{"compound": "BaCuInSe3", "space_group": "Cmcm, no. 63", "method": "r²SCAN, averaged at 300 K", "mean hole mass [mₑ]": 1.46}
{"compound": "YInSb2O8", "space_group": "P-31m, no. 162", "method": "a calculation of effective masses (r²SCAN on HSE06's structure, without spin-orbit coupling)", "mean hole mass [mₑ]": 8.56, "density-of-states mass of the electrons [mₑ]": 0.39, "electron mass in the lightest direction [mₑ]": 0.40, "electron mass in the heaviest direction [mₑ]": 0.42, "electrons' distance to the next band at their edge [eV]": 2.38, "density-of-states mass of the holes [mₑ]": 10.51}
{"compound": "cadmium dolomite (MgCd(CO3)2)", "method": "r²SCAN, averaged at 300 K", "mean hole mass [mₑ]": 3.65}
{"compound": "SbBO4", "space_group": "I-4, no. 82", "method": "r²SCAN, averaged at 300 K", "mean hole mass [mₑ]": 5.36}
{"compound": "Si3P2", "space_group": "P21/m, no. 11", "method": "r²SCAN, averaged at 300 K", "mean hole mass [mₑ]": 0.67}
{"compound": "cadmium thiogallate (CdGa2S4)", "method": "r²SCAN, averaged at 300 K", "mean hole mass [mₑ]": 1.32, "experimental value": "hole mass 0.59 m_e (single crystal, 10 K, analysis of measured exciton spectra)"}
{"compound": "Hg5As2I4", "space_group": "Cc", "method": "r²SCAN+rVV10, averaged at 300 K", "mean hole mass [mₑ]": 3.36}
{"compound": "clinopyroxene CaZnGe2O6", "space_group": "C2/c", "method": "a calculation of effective masses (r²SCAN on HSE06's structure, without spin-orbit coupling)", "mean hole mass [mₑ]": 4.89, "density-of-states mass of the electrons [mₑ]": 0.36, "electron mass in the lightest direction [mₑ]": 0.35, "electron mass in the heaviest direction [mₑ]": 0.38, "electrons' distance to the next band at their edge [eV]": 2.39, "density-of-states mass of the holes [mₑ]": 8.07}